BiSeCl (Pnma) | PBE0@PBE | computed band gap 2.90 eV
GaAlO3 (R-3) | HSE06@PBE | computed band gap 5.48 eV; vs observed: GaAlO3 (alloy, R-3c): band gap = 6.45 eV (film, XPS energy-loss onset)
hexagonal Ge2Sb2Te5, uniaxial strain ε = -2% along [11-20] | LDA | computed band gap 0.15 eV; vs observed: unstrained Ge2Sb2Te5 (hexagonal, P-3m1): optical gap = 0.5 eV
YPb2TaO6 (P4/mmm) | HSE06@PBE | computed band gap 3.22 eV
PdCr2RuP4 (P-3m1), +2.4% biaxial (0001) strain at constant perpendicular cell length | PBE | computed band gap 0.00 eV
ST12 Ge | LDA | computed band gap 0.42 eV
Pt3RuSiGe3 (Pm) | r2SCAN | computed band gap 0.00 eV
Mg2ZnO3 (P-6m2), (0001)-plane biaxial strain: -0.5% | PBE | computed band gap 1.88 eV
Eu2STe (R-3m) | PBEsol | computed band gap 0.00 eV
GeBi2Te4, isolated sheet, uniaxially strained in-plane by +1.6%, normal to a shortest lattice vector, remaining dimensions unchanged | HSE06@PBE | computed band gap 1.30 eV
BaSrHfSnO6 (Pmmm), uniaxial strain ε = +1.6% along [010] | HSE06@PBE | computed band gap 5.15 eV
Ge2PBr, isolated sheet, in-plane ε_xx = ε_yy = +1% | HSE03 | computed band gap 1.57 eV